DFT results

Compound  Symmetry  Case  Theory  Result  experiment
Ba2O9SrTi3  Cmmm  at 16 gigapascals  r2SCAN meta-GGA  a 5.481 Å; lattice constant b 16.42 Å; unit cell dimension c 3.872 Å; density ρ 6.193 g/cc; mean distance to the closest neighbouring atom 2.090 Å; minimum first-shell coordination distance d_min of Ti 1.925 Å  -
Mn2O6SbV  P-1  -  PBE+U  a 6.015 Å; lattice constant b 6.896 Å; unit cell dimension c 7.429 Å  -
ordered Ta0.5Nb0.5Te2  P-6m2  -1% equibiaxial strain in (0001)  rev-vdW-DF2  a 3.626 Å; unit cell dimension c 13.94 Å; density ρ 8.204 g/cc; mean distance to the closest neighbouring atom 2.798 Å; minimum first-shell coordination distance d_min of Ta 2.797 Å; longest Ta bond length in the first coordination shell 2.797 Å  -
ordered MnSe0.25Te0.75  P4mm  -1% equibiaxial strain in (001)  rev-vdW-DF2  a 4.023 Å; unit cell dimension c 12.16 Å; density ρ 5.753 g/cc; mean distance to the closest neighbouring atom 2.582 Å; minimum first-shell coordination distance d_min of Te 2.647 Å; longest Te bond length in the first coordination shell 2.651 Å  -
O4Sr2W  I4/mmm  at 6 gigapascals  DFT (PBEsol)  a 3.861 Å; unit cell dimension c 12.65 Å; density ρ 7.454 g/cc; mean distance to the closest neighbouring atom 2.095 Å; mean W-site bond distance (CN = 6) 1.981 Å  -
CdZnS2  P-4m2  +1% uniaxial strain along [110]  DFT-LDA  a 3.902 Å; unit cell dimension c 5.584 Å; density ρ 4.726 g/cc; mean distance to the closest neighbouring atom 2.359 Å; minimum first-shell coordination distance d_min of Cd 2.487 Å; longest Cd bond length in the first coordination shell 2.487 Å  -
orthorhombic LaScO3  Pnma  -  DFT (PBEsol)  a 5.773 Å; lattice constant b 8.047 Å; unit cell dimension c 5.642 Å; density ρ 5.875 g/cc; mean distance to the closest neighbouring atom 2.147 Å; minimum first-shell coordination distance d_min of Sc 2.089 Å  a = 5.794, b = 8.095, c = 5.678 Å (295 K, on the paper's own axes), density 5.786 g/cm³ (perovskite, from unit-cell volume)
CrNbO6Pr  C2  -  PBE+U  a 11.20 Å; lattice constant b 8.834 Å; unit cell dimension c 5.262 Å; ∠(a, c) of the conventional cell 115.3 °  -
Co3RuSi8  Cmmm  -2.25% equibiaxial strain in (001)  DFT (PBEsol)  a 7.406 Å; lattice constant b 10.70 Å; unit cell dimension c 3.874 Å; density ρ 5.438 g/cc; mean distance to the closest neighbouring atom 2.282 Å; minimum first-shell coordination distance d_min of Ru 2.392 Å  -
AlBIn2N4  I-4  -2% equibiaxial strain in (001)  DFT (PBEsol)  a 4.473 Å; unit cell dimension c 8.740 Å; density ρ 6.143 g/cc; mean distance to the closest neighbouring atom 1.773 Å; minimum first-shell coordination distance d_min of In 2.136 Å; longest In bond length in the first coordination shell 2.163 Å  -
Mo3Cr3Si2  R32  -  DFT (PBEsol)  a 6.627 Å; unit cell dimension c 8.106 Å; density ρ 8.079 g/cc; mean distance to the closest neighbouring atom 2.399 Å; minimum first-shell coordination distance d_min of Cr 2.342 Å; longest Cr bond length in the first coordination shell 2.881 Å  -
ordered Si0.5Sn0.5  P63mc  +2% [1-100] uniaxial strain  DFT (PBEsol)  a 4.283 Å; unit cell dimension c 6.938 Å; density ρ 4.479 g/cc; mean distance to the closest neighbouring atom 2.600 Å; minimum first-shell coordination distance d_min of Sn 2.600 Å; longest Sn bond length in the first coordination shell 2.614 Å  -